Li2Mn3GaO8 (R-3m) (at 16 GPa) was studied in r²SCAN, where its DOS within ~0.4 eV of E_F equals 0.166 states/eV per atom, its DOS spin polarization near E_F equals -95.53 % and its largest atomic spin magnetic moment equals 2.518 μB.
Within GGA-PBE, ordered Sn₀.₁₂₅Si₀.₃₇₅Ge₀.₅ (I-42m) (+1.2% shear deformation between [001] and [110]) is found to have a calculated band gap of 0.32 eV.
Zr₃CN (R-3) was studied in PET-MAD-S 1.6 (machine-learned potential), where its elastic modulus C44 equals 105.2 GPa, its Hill-averaged Poisson ratio equals 0.241, its polycrystalline longitudinal elastic wave velocity v_l equals 6.777 km s⁻¹, its S-wave velocity of the polycrystalline material equals 3.961 km s⁻¹ and its Θ_D (elastic) equals 531.0 K.
Within GGA-PBEsol, CuRh (P-6m2) is found to have a DOS within ~0.2 eV of E_F of 1.373 states/eV per atom, a ⟨v_F⟩ of 2.710 10⁵ m/s, a DOS spin polarization near E_F of -9.52 % and a largest atomic spin magnetic moment of 0.189 μB.
Within rev-vdW-DF2, ordered NaBr₀.₇₅Cl₀.₂₅ (Pm-3m) (under an applied pressure of 1.5 GPa) is found to have a volume of 23.8 Å³/atom.
MgCl₂ (P4₂/mnm) (ε_biax = -2% in the (001) plane) was studied in PBE+D3, where its electron effective mass m* equals 0.35 m0.
Within LDA, ordered In₀.₅Ga₀.₅S (P6₃mc) is found to have an electron effective mass m* of 0.14 m0.
Within revTPSS, LaScAl2O6 (I-42m) is found to have a calculated band gap of 3.05 eV.
shandite SnInCo₃S₂ (+0.75% shear deformation between [11-20] and [0001]) was studied in GGA-PBEsol, where its energy difference ΔE with respect to the unstrained lattice equals 0.171 meV per atom and its stress in shear equals 0.469 GPa.
Ru₂BiKO₆ (P4/mmm) was studied in r²SCAN, where its volume equals 12.1 Å³/atom.
Within HSE06, SnMgCS (R3m) (cell parameters taken from MgSnCSe) is found to have a calculated band gap of 0.00 eV.
Within LAK, YLaAl2O6 (P21/c) is found to have a calculated band gap of 4.16 eV.
Within PBE+U, Sr3Cr2Ge4O14 (P1) is found to have a formation enthalpy of -2.44 eV/atom.
Within LDA, HfTe2 (P-3m1) is found to have a volume of 27.6 Å³/atom.
CdHgS2 (P-4m2) was studied in HSE06@PBE, where its calculated band gap equals 1.19 eV.
Within PET-MAD-S 1.6 (machine-learned potential), Ta₂AlLuSe₈ (Cm) is found to have a volume of 26.4 Å³/atom.
Ta₆CN₂ (P-31m) (67% unlike-species pairs, P-31m ordering) was studied in rSCAN (remark: doubtful: it includes the strain energy of another functional's geometry), where its energy relative to the ordered P312 structure equals 21.60 meV per atom.
SiO₂ (P6₂22) (ε_biax = -1.5% in the (10-10) plane) was studied in HSE06@PBE, where its calculated smallest direct gap equals 7.711 eV. As measured, unstrained SiO2 (P42/mnm) has an optical gap of 8.75 eV (single crystal, 290 K, optical absorption threshold).
Within GGA-PBEsol, LuScTa2O8 (P2) (-2% uniaxial strain along [001]) is found to have an a-axis lattice constant of 4.933 Å, a unit cell dimension b of 5.696 Å, a lattice constant c of 5.043 Å, a ρ_calc of 8.324 g/cm^3, a mean distance to the closest neighbouring atom of 1.956 Å and a distance from oxygen to the closest atom in its first coordination shell of 1.891 Å.
Within LDA, a free-standing 2D crystal of InSe (in-plane ε_xx = ε_yy = -1.5%) is found to have a hole effective mass m_h* harmonically averaged over directions of 4.864 m0.
Within GGA-PBEsol, TiKPCl (R3m) (cell parameters taken from KTiPBr) is found to have a mean distance to the closest neighbouring atom of 2.720 Å and an average Cl-site bond length (3 nearest neighbors) of 2.827 Å.
Within r²SCAN, FeRuBi₂O₆ (C2/m) (under an applied pressure of 1.5 GPa) is found to have an a-axis lattice constant of 5.883 Å, a unit cell dimension b of 5.420 Å, a lattice constant c of 7.877 Å, a ρ_calc of 8.871 g/cm^3, a mean distance to the closest neighbouring atom of 2.025 Å and a distance from iron to the closest atom in its first coordination shell of 1.964 Å.
Within r²SCAN, TaTiSr₂O₆ (I4/m) is found to have a calculated band gap of 0.00 eV.
ordered W₀.₅Mo₀.₅ (Cmme) was studied in GGA-PBEsol (remark: without LO-TO splitting), where its highest-frequency Γ mode without LO–TO splitting equals 257 1/cm.